Simulation summary

Compound	Symmetry	Case	expt.	Theory	Result
NbCo3NiAg	R3m	at 6 GPa	-	GGA-PBEsol	volume 11.9 Å3/atom
Co4Ir2MoW	Amm2	(001) biaxial strain, ε = +0.5%	-	GGA-PBEsol	net magnetization 0.17 μB/atom
Cr3Nb3Ge2	R32	-	-	GGA-PBEsol	volume 14.2 Å3/atom
Cd2Sn5S7	R3m	-	-	AK13	calculated E_g^dir 0.565 eV
ZnPbMg2Te4	Pm	-	-	AK13	m_e* 0.50 m_e
AuSrAs	P-6m2	at p = 1.5 GPa	-	GGA-PBEsol	volume 23.6 Å3/atom
In2Ca6O	Fm-3m	-	-	HISS	volume 27.9 Å3/atom
Ag3Cl5	C2/m	ε = +3% along [010], all other strain components zero	-	r²SCAN	DOS near E_F (about ±0.2 eV) 0.293 states/eV per atom; energy difference ΔE with respect to the unstrained lattice 1.227 meV/atom; stress along the uniaxial loading direction (positive for tension) 0.732 GPa
CoCaGe	Pnma	at p = 6 GPa	-	r²SCAN	volumetric mass density 5.829 g/cm^3; avg. NN distance r_NN 2.496 Å; minimum distance from Co to any other atom 2.342 Å
Sn2CuPt2MnTi2	P-4m2	-	-	MACE-MPA-0 (machine-learned potential)	lowest zone-center optical phonon frequency (negative if imaginary) 66.45 cm^-1
C40 TaSi2	P6422	+2% uniaxial strain along [11-20]	-	HSE	DOS near E_F (about ±0.2 eV) 0.251 states/eV per atom
TiNi2O4	Fd-3m	-	-	GGA-PBEsol	calculated bandgap 0.64 eV
NaMnAsO4	I-4	spins 120° spiral	-	PBEsol+U	max. atomic spin moment m_s 3.948 μ_B; E − E(FM start) -2.496 meV per Mn atom
Al6WTi	C2/m	-	-	r²SCAN	volume 15.1 Å3/atom
Pt4Co3Fe8Mn	P4mm	-	-	GGA-PBEsol	DOS near E_F (about ±0.4 eV) 0.976 states/eV per atom; electron spin polarization in an energy window around E_F -30.12 %; max. atomic spin moment m_s 2.948 μ_B
Be2GeSiAs4	Fmm2	-	-	HSE	volume 19.2 Å3/atom
Co	Fm-3m	-	volume 11.13 Å³/atom (diffraction)	MEAM (force field)	volume 11.1 Å3/atom
BiInAu2	P4/mmm	-2.25% uniaxial deformation along [100]	-	r²SCAN	volume 24.4 Å3/atom
AuPdYb2Sb2	P-4m2	-	-	GGA-PBEsol	volume 23.8 Å3/atom
Ti4SiC5	R3m	-	-	MS1	DOS near E_F (about ±0.2 eV) 0.573 states/eV per atom
hcp Cu	-	-	Cu (Fm-3m): longitudinal speed of sound 5.01 km/s (approximate), transverse speed of sound 2.25 km/s (torsion wave in bar), Debye temperature 320 K (approximate, rounded value)	GGA-PBEsol	aggregate compressional wave velocity V_P 5.100 km/s; speed of sound (shear waves, polycrystal) 2.493 km/s; Debye temperature Θ_D from the average sound velocity 370.8 K
Al3HfC2N2	C2/m	at the lattice parameters of HfMo3C2N2	-	MS-PBEl	DOS near E_F (about ±0.2 eV) 0.216 states/eV per atom
9R-BaRuO3	R-3m	+1% biaxial strain in the (0001) plane	-	r²SCAN	strain along the (0001) plane normal -0.591 %
Co5IrTaTi	Pmm2	-	-	r²SCAN	formation energy per atom -0.20 eV atom⁻¹